Simulation summary

| crystal | space group | case | experimental value | theory | remark | magnetization M [μB/atom] |
|---|---|---|---|---|---|---|
| Co3NiSi2 | Pm | - | - | DFT (LDA) | - | 0.2 |
| TiNiAl2 | I4/mmm | - | - | DFT-PBE | - | 0.3 |
| orthorhombic GdScO3 (001) surface | - | t_film = 8.2 Å | - | DFT-PBEsol | - | 1.4 |
| MnP | Pnma | - | saturation moment per atom = 0.65 μB (single crystal, 0 K) | DFT-r2SCAN | - | 0.8 |
| CoFe (10-10) surface | R-3m | t_film = 3.6 Å | - | DFT-PBEsol | doubtful | 2.3 |
| Mn2SbBi (11-20) surface | P-6m2 | t_film = 4.2 Å | - | DFT-PBE | - | 1.6 |
| FeB | Cmcm | - | FeB (beta-FeB type, Pnma): saturation moment per atom = 0.55 μB (4 K, magnetometry) | DFT-PBE | - | 0.6 |
| NiCu | - | (11-20)-oriented film, approximately 7 Å thick, {110} in cubic notation, with platinum replacing the outermost copper | - | DFT (LDA) | - | 0.3 |
| CoNi3 | P6_3/mmc | - | Co0.25Ni0.75 (alloy, Fm-3m): saturation moment per atom = 0.89 μB | DFT (LDA) | - | 0.9 |
| MgMnGe | P4/nmm | - | - | DFT-r2SCAN | - | 1.0 |
| PrTiO3 | R-3c | - | PrTiO3 (phase not stated): saturation moment per atom = 0.1 μB (4.2 K, net moment of non-collinear magnetic structure, magnetization) | DFT-PBE | - | 0.5 |
| InGaCuO4 | R3m | - | - | DFT-PBE | - | 0.1 |
| AuCrS2 | R-3m | - | - | DFT-HSE06 | - | 0.8 |
| B2 NiMn (110) surface | - | t_film = 6.2 Å | - | DFT-PBEsol | - | 2.2 |
| NiClI | R3m | free-standing 2D crystal, 3 ML | - | r²SCAN+rVV10 | - | 0.7 |
| FeCoNi (100) surface | C2/m | t_film = 6.0 Å | - | DFT-PBEsol | - | 1.7 |
| Na2LiNi3O6 | P-1 | (001) surface, 12.4 Å film | - | DFT-PBE | - | 0.2 |
| CoAg | P-6m2 | - | - | DFT-PBE | - | 0.9 |
| Sr2ZrMnO6 | P4/mmm | - | - | DFT-PBEsol | not the ground state | 0.3 |
| Co2Ni2Cu | - | (001)-oriented film, ~12 Å thick, indexed on the ordered crystal's axes, outermost Co replaced by Pt | - | DFT-PBEsol | - | 0.6 |
| VNbSe4 | P2_1/c | - | - | DFT-HSE06 | - | 0.3 |
| FeNi2 (110) surface | Pmmm | t_film = 4.0 Å | - | DFT-PBEsol | - | 1.4 |
| CrTi3ZrN5 | I4mm | - | - | DFT-PBEsol | - | 0.2 |
| Ca2Ti2MnO8 | C2/m | - | - | PBE+U | - | 0.2 |
| MnAu4 (110) surface | I4/m | t_film = 9.1 Å | - | DFT-PBEsol | - | 0.9 |
| RbFeMo2O8 | P-3m1 | (10-10) surface, 9.7 Å film | - | DFT (LDA) | - | 0.2 |
| VSe2 | P-3m1 | free-standing 2D crystal, 4 ML | - | DFT (LDA) | not the ground state | 0.0 |
| NiPO3 | C2/m | - | - | rev-vdW-DF2 | not the ground state | 0.4 |
| L10 PdNi (110) surface | - | t_film = 9.4 Å | - | DFT-PBEsol | - | 0.6 |
| CoTiO3 | R-3 | - | - | DFT (LDA) | - | 0.6 |
| MnGa (001) surface | P2_13 | t_film = 7.1 Å | - | DFT-PBEsol | - | 1.3 |
| Fe3CoPdNi (010) surface | Cm | t_film = 5.4 Å | - | DFT-r2SCAN | - | 2.0 |